Experimentally, unstrained SiSe2 (phase not stated) has a band gap of 2.4 eV. GW (G0W0 from PBE) predicts that orthorhombic silicon(IV) selenide (under biaxial strain of +3% in the (100) plane) has a computed bandgap of 3.25 eV.
HSE06@PBE gives trigonal Cs₃SbAsCl₉ (space group P3m1, no. 156) a computed bandgap of 3.26 eV.
PBEsol predicts that CoPt$_3$Si$_8$ (space group Cmmm, no. 65) has a computed bandgap of 0.00 eV.
PBEsol predicts that MgAgZnPb (space group F-43m) has a computed bandgap of 0.00 eV.
revPBE predicts that ordered MgSe$_{0.25}$Te$_{0.75}$ (space group P3m1, no. 156) (under biaxial strain of -0.5% in the (0001) plane) has a computed bandgap of 2.08 eV.
When AlAs (F-43m) is measured, the band gap is 2.16 eV (298 K). HSE06@PBE predicts that B3 aluminium arsenide has a computed bandgap of 2.09 eV.
PBEsol gives HfSnS4 (space group Imma) (-0.75% biaxial strain in the (010) plane) (remark: doubtful: the gap is so narrow that the bands may be crossed or inverted) a computed bandgap of 0.10 eV.
BLYP gives FePd$_2$Pt (space group Fmmm, no. 69) (alternating spin-up and spin-down (100) planes) a computed bandgap of 0.00 eV.
As measured, BeO (P63mc) has a band gap of 10.6 eV. HSE06 gives zinc-blende beryllia a computed bandgap of 8.65 eV.
LDA gives ordered Mg$_{1.5}$Cd$_{1.5}$P$_2$ (space group P-42m, no. 111) a computed bandgap of 0.29 eV.
rev-vdW-DF2 gives MgTaInC (space group P-6m2, no. 187) a computed bandgap of 0.00 eV.
As measured, MgF2 (P42/mnm) has a band gap of 12.4 eV (reflectance). PBE gives rutile magnesium difluoride (space group P4$_2$/mnm, no. 136) a computed bandgap of 7.09 eV.
RPBE gives Ga$_3$PBiSb (space group Imm2, no. 44) a computed bandgap of 0.00 eV.
PBE0 gives GaTaC₂ (space group #186) (on the lattice of GaVC2) a computed bandgap of 1.50 eV.
HSE06@PBE gives magnesium sulphide (MgS) (space group P6$_3$mc, no. 186) (-1.5% uniaxial strain parallel to [1-100]) a computed bandgap of 4.38 eV.
revPBE gives AlInAsSb (space group Pmm2) (on the lattice of AlInPSb) a computed bandgap of 0.41 eV.